Li4Ni3Sn5O16 in P1 | HSE06 hybrid DFT | maximum local moment m_max 1.69 μB | saturation magnetization 0.00 T | energy change from FM to the most stable non-FM ordering -2 meV per magnetic atom
Te5 Y2 in Cmcm | HSE06 hybrid DFT | density 6.44 g/cc | formation energy with respect to competing phases 22 meV/atom
Au1 Ge15 Se8 Te8 in P1, (103)-oriented surface | r2SCAN meta-GGA | surface energy per unit area 0.19 J m-2
Cd2Ge2SbP3 in C2 | r2SCAN+rVV10 | density 5.02 g/cc | formation energy with respect to competing phases 44 meV/atom | cohesive energy per atom 3.11 eV per atom
Si | GW (G0W0 from r2SCAN) | calculated E_gap 1.33 eV [experiment: band gap 1.12 eV (diamond cubic, 300 K, absorptance spectroscopy with Tauc analysis)]
C3 P4 in P-43m | r2SCAN+rVV10 | density 3.61 g/cc | cohesive energy per atom 4.88 eV per atom | DOS at EF 0.087 per eV per atom
B1 Ca1 N1 Ni1 in P4/nmm | r2SCAN meta-GGA | crystal elongation from the Wulff construction 1 | Wulff shape flatness 1.61 | area fraction of the dominant facet family in the Wulff shape 57 % | ⟨γ⟩_Wulff 1.08 J m-2 | 5 nm particle formation energy -0.870 eV per atom | sphericity (Wulff construction) 0.85
Li1 Pt7 in Fm-3m, Va_Pt× defect | r2SCAN with the RPA's correction | RPA-corrected platinum vacancy formation energy 1.34 eV
B12 O1 Pd28 in P3m1, spin-unpolarized | r2SCAN meta-GGA | calculated E_gap 0.00 eV
oldhamite (CaS) | an estimate of Ce³⁺'s light (r2SCAN+U ΔSCF and a learned potential's force constants) | estimated ΔE_Stokes(Ce³⁺) 0.24 eV | predicted full width at half maximum of each of the two Ce³⁺ emission sub-bands at room temperature 194 meV
Ba4 In6 O13 in Iba2, (211)-oriented surface | r2SCAN meta-GGA | surface energy per unit area 0.98 J m-2
PbFCl-type BaHCl | the study of doping limits (r2SCAN, against HSE06's band edges) | n-type Fermi-level pinning position below the conduction band edge -0.69 eV | p-type pinning level E_pin − E_VBM 2.89 eV
Bi2 S3 in R-3m | HSE06+D3 | calculated E_gap 1.11 eV [experiment: Bi2 S3 (Pnma): band gap 1.3 eV (298 K)]
Ca5Bi3O in I4/mcm, (112) surface | r2SCAN meta-GGA | WF 3.02 eV
half-Heusler YPdBi in F-43m | HSE06 hybrid DFT | calculated lowest direct bandgap 0.32 eV [experiment: band gap 0.1 eV (4.6 K, scanning tunnelling spectroscopy)]
Cd1 In1 Li1 Se3 in Cm | r2SCAN+rVV10 | shallow-donor binding energy in the hydrogenic effective-mass approximation 32.0 meV | aB* of a hydrogen-like donor 25.1 Å | static permittivity εs in the screened Coulomb potential of a point charge 9.0
La1 Se3 Sn1 in P2_1/c | r2SCAN meta-GGA | r2SCAN-calculated ε_inf 8.42
Ga2 S4 Zn1 in P-42m | r2SCAN meta-GGA | E_f -0.88 eV per atom
perovskite CaSnO3, element: O, face: (0 1 0) | r2SCAN meta-GGA | E_f(V_O) at the surface 2.82 eV
Ge1 K2 Mg1 Te4 in I-42m, (110)-oriented surface | r2SCAN meta-GGA (remark: on (110), C next to Ge, H to Te) | r2SCAN dissociative adsorption energy of CH4 (adjacent fragments) 1.31 eV
Ba2 Ca1 O6 W1 in I4/m | HSE06 hybrid DFT | calculated E_gap 4.41 eV [experiment: band gap 3.6 eV (powder, diffuse reflectance)]
Hg2 Se3 Zn1 in Cc, Va_Se× defect, Se-rich | r2SCAN+rVV10 | E_form 1.65 eV
O5 Pd2 Sr3 in Immm, ion: O, by: vacancy, directions: 1 | r2SCAN (on a learned potential's structures, which DFT didn't relax again where its forces were small, with any size correction from that potential's own relaxations) | O vacancy migration barrier along the lowest-energy path 1.45 eV
BaIn in Cmcm, (130) surface | r2SCAN meta-GGA (remark: perhaps lowered by a distortion) | surface energy per unit area 0.50 J m-2
parkerite-type Rh3Bi2S2, (001)-oriented surface | BEEF-vdW, on RPBE's structures | E_ads(H) from BEEF-vdW 0.46 eV | BEEF-vdW adsorption energy of OOH 3.64 eV | ΔΔE_ads(H − OOH) from DFT with BEEF-vdW -3.18 eV
Ba3 Pt1 Zn2 in Pnma | r2SCAN meta-GGA | magnetic moment 0.00 Bohr magnetons per atom
Co1 Fe12 Ge3 in Pm-3m | r2SCAN meta-GGA | density 8.19 g/cc | formation energy with respect to competing phases 64 meV/atom | cohesive energy per atom 4.55 eV per atom | DOS at EF 0.68 per eV per atom
Gd1 O3 Sc1 in P6_3cm | r2SCAN meta-GGA | density 6.04 g/cc | formation energy with respect to competing phases 29 meV/atom | cohesive energy per atom 7.09 eV per atom [experiment: Gd1 O3 Sc1 (perovskite, Pnma): density 6.638 g/cm³ (from unit-cell volume)]
γ-In2Se3 | r2SCAN for the defects, against the other code's G0W0 band edges | p-type pinning energy E_pin(p) − E_VBM(G₀W₀) 1.17 eV | n-type dopability limit EC − EF (EC from one-shot GW) -0.59 eV
Hf1 O4 Sn1 in Cmmm | HSE06 hybrid DFT | calculated lowest direct bandgap 4.11 eV | calculated Eg^SOC 4.12 eV
Ge3 Pu1 in Pm-3m | r2SCAN meta-GGA | maximum local moment m_max 4.86 μB | saturation magnetization 0.00 T | magnitude of the spin polarization at the Fermi level 0.00 % | energy change from FM to the most stable non-FM ordering -123 meV per magnetic atom
Ge11 Ir1 Ta18 in C2, spin-unpolarized | r2SCAN meta-GGA | E_f -0.35 eV per atom